Simulation summary

Si6GeC5 [P31m], ε_biax = +2% in the (0001) plane / HSE06@PBE / calculated band gap 2.17 eV
Pb2ZrSnO6 [Imm2] / HSE06@PBE / calculated band gap 3.85 eV
AuCuO4Br2, sheet / HSE06 hybrid DFT / calculated band gap 1.56 eV
boron carbide (B13C2), under an applied pressure of 8 GPa / DFT (PBEsol) / calculated band gap 0.00 eV
Ti2SnSiO8 [Cmm2] / r2SCAN+rVV10 / calculated band gap 2.08 eV
3R-GaSe, ε_biax = +2.4% in the (0001) plane / GW (G0W0 from PBE) / calculated band gap 1.28 eV [expt.: unstrained GaSe (R3m): band gap = 2.0 eV]
MoVTi2N2 [Imm2], +2% [010] uniaxial strain, lateral dimensions fixed / DFT-LDA / calculated band gap 0.00 eV
ZnMg3O4 [Pmm2], +1.5% (010) biaxial strain, out-of-plane dimension fixed / HSE06@PBE / calculated band gap 3.52 eV
ScGaIn2N4 [I-4], ε_biax = +2.4% in the (100) plane / DFT (PBEsol) / calculated band gap 1.37 eV
ZrHf3S4Se4 [P3m1], ε_biax = +2.4% in the (0001) plane / HSE06@PBE / calculated band gap 1.53 eV
ZrHfGe2O8 [I-4], ε_biax = +3% in the (001) plane / HSE06@PBE / calculated band gap 5.37 eV
CdCl2-type NiCl2, ε_biax = -2% in the (0001) plane / HSE06 hybrid DFT / calculated band gap 3.92 eV [expt.: unstrained NiCl2 (R-3m): band gap = 4.7 eV (single crystal, 100 K, photoconductivity)]
chalcopyrite BeSiAs2 / DFT (PBEsol) / calculated band gap 0.90 eV
VNaO2 [C2/m] / DFT-LDA / calculated band gap 0.00 eV
MoSTe [R3m], ε_biax = -1.5% in the (0001) plane / PBE0 / calculated band gap 1.47 eV
Al2Ga3PAs4 [R3m], ε_[0001] = +2%, uniaxial / DFT (PBE) / calculated band gap 0.71 eV